C6H10O3 (C2/c): theory against experiment

Volume. Calculations give 7.74 Å³/atom with r2SCAN+rVV10. Measurements give 8.58 Å³/atom (293 K, diffraction).